## Hf$_2$Se$_4$Te$_2$Ti (C2/m)
r²SCAN+D3(BJ) results
cell volume per atom: 26 Å³ per atom

## InSeTl (C2/m), +1% (001) biaxial strain
DFT (PBEsol) results
cell volume per atom: 28 Å³ per atom

## La3Ni2 (I4/mmm)
DFT (r2SCAN) results
cell volume per atom: 26 Å³ per atom

## K3Ba6Bi2SbO3 (C2/m)
hybrid DFT (HSE06) results
cell volume per atom: 31 Å³ per atom

## CrS$_4$Ti$_4$ (I4/m)
MACE-MPA-0 (machine-learned potential) results
cell volume per atom: 16 Å³ per atom

## Cl$_6$TiZn (Fm$\bar{3}$m)
vdW-DF results
cell volume per atom: 30 Å³ per atom

## FeIr$_4$Ru (P2/m)
DFT (PBEsol) results
cell volume per atom: 13 Å³ per atom

## C5H11NO2 (P21/c), at 4 GPa
MACE-MPA-0+D3(BJ) (machine-learned potential) results
cell volume per atom: 8 Å³ per atom
measured: C5H11NO2 (P21/c) at ambient pressure: volume = 8.79 Å³/atom (100 K, diffraction)

## high quartz (O$_2$Si)
SCAN+rVV10 results
cell volume per atom: 14 Å³ per atom
measured: volume = 13.23 Å³/atom (diffraction)

## AuTi$_2$V (P4$_2$/mmc)
DFT (r2SCAN) results
cell volume per atom: 16 Å³ per atom

## Pb$_2$S$_3$TeZn$_2$ (R3m)
DFT (r2SCAN) results
cell volume per atom: 28 Å³ per atom

## BiGd$_4$S$_4$Sb (P4/mmm)
DFT (r2SCAN) results
cell volume per atom: 28 Å³ per atom

## BiTi (Pm$\bar{3}$m)
rMS-RPBEl results
cell volume per atom: 22 Å³ per atom

## trigonal BaSi$_2$
DFT (PBEsol) results
cell volume per atom: 25 Å³ per atom
measured: volume = 25.20 Å³/atom (diffraction)

## Al$_4$InN$_2$P$_3$ (I$\bar{4}$m2)
MACE-MPA-0 (machine-learned potential) results
cell volume per atom: 17 Å³ per atom

## Hf2MoSe3Te3 (P3m1)
rev-vdW-DF2 results
cell volume per atom: 25 Å³ per atom

## Sc3Au2Cu (P-3m1)
HISS results
cell volume per atom: 19 Å³ per atom

## CaKO$_4$P (P2$_1$/c)
DFT (r2SCAN) results
cell volume per atom: 17 Å³ per atom

## AlGa$_2$N$_2$P (Imm2)
DFT-LDA results
cell volume per atom: 14 Å³ per atom

## BiO2 (P42/mnm), started as Imma
MACE-MPA-0 (machine-learned potential) results
cell volume per atom: 16 Å³ per atom
measured: BiO2 (P21/m): volume = 23.80 Å³/atom (298 K, diffraction)

## BiSe$_2$ (C2/m)
r²SCAN+D3(BJ) results
cell volume per atom: 28 Å³ per atom

## Ba$_2$MoNbO$_6$ (Fm$\bar{3}$m), under an applied pressure of 5 GPa
DFT (PBEsol) results
remark: not the ground state
cell volume per atom: 13 Å³ per atom

## C$_2$H$_5$N$_7$O$_4$ (P2$_1$/c)
r²SCAN+D3(BJ) results
cell volume per atom: 9 Å³ per atom
measured: volume = 9.37 Å³/atom (153 K, diffraction)

## RhS$_5$Sb$_3$Se$_3$ (Cm)
rev-vdW-DF2 results
cell volume per atom: 23 Å³ per atom